Simulation summary

Within hybrid DFT (HSE06), triclinic Ni3P2O8 (P-1) is found to have a theoretical least direct gap of 4.11 eV. Experiment gives Ni3P2O8 (P21/c) a band gap of 4.74 eV (powder, diffuse reflectance).
Within hybrid DFT (HSE06), ScAlCr2O6 (R3) is found to have a theoretical least direct gap of 4.44 eV.
Within hybrid DFT (HSE06), tetragonal CsTlH2F4 (I422) is found to have a theoretical least direct gap of 7.00 eV, a theoretical band gap with spin-orbit coupling of 5.97 eV and a theoretical least direct gap with spin-orbit coupling of 6.34 eV.
monoclinic PuCu2Tl2Se4 (C2/m) was studied in hybrid DFT (HSE06), where its theoretical least direct gap equals 0.82 eV.
NaTlUBr6 (P-31c) was studied in hybrid DFT (HSE06), where its theoretical least direct gap equals 2.90 eV.
Within hybrid DFT (HSE06), tetragonal SnZnCu2S4 (P-42c) is found to have a theoretical least direct gap of 1.29 eV, a theoretical band gap with spin-orbit coupling of 1.28 eV and a theoretical least direct gap with spin-orbit coupling of 1.28 eV.
Cd2PdO4 (Pbam) was studied in hybrid DFT (HSE06), where its theoretical least direct gap equals 2.11 eV and its theoretical band gap with spin-orbit coupling equals 2.02 eV.
monoclinic Re6Ba16O37 (C2/m) was studied in hybrid DFT (HSE06), where its theoretical least direct gap equals 2.58 eV, its theoretical band gap with spin-orbit coupling equals 2.55 eV and its theoretical least direct gap with spin-orbit coupling equals 2.55 eV.
Within hybrid DFT (HSE06), C17H9Cl2NO3Zn (P-1) is found to have a theoretical least direct gap of 2.39 eV and a theoretical band gap with spin-orbit coupling of 2.23 eV.
orthorhombic ScSrAsO (Pmc21) was studied in hybrid DFT (HSE06), where its theoretical least direct gap equals 2.27 eV and its theoretical band gap with spin-orbit coupling equals 2.17 eV.
Within hybrid DFT (HSE06), trigonal GaCaIO6 (P-31c) is found to have a theoretical least direct gap of 4.80 eV, a theoretical band gap with spin-orbit coupling of 4.73 eV and a theoretical least direct gap with spin-orbit coupling of 4.80 eV.
monoclinic VKCs2I6 (C2/m) was studied in hybrid DFT (HSE06), where its theoretical least direct gap equals 1.96 eV and its theoretical band gap with spin-orbit coupling equals 1.83 eV.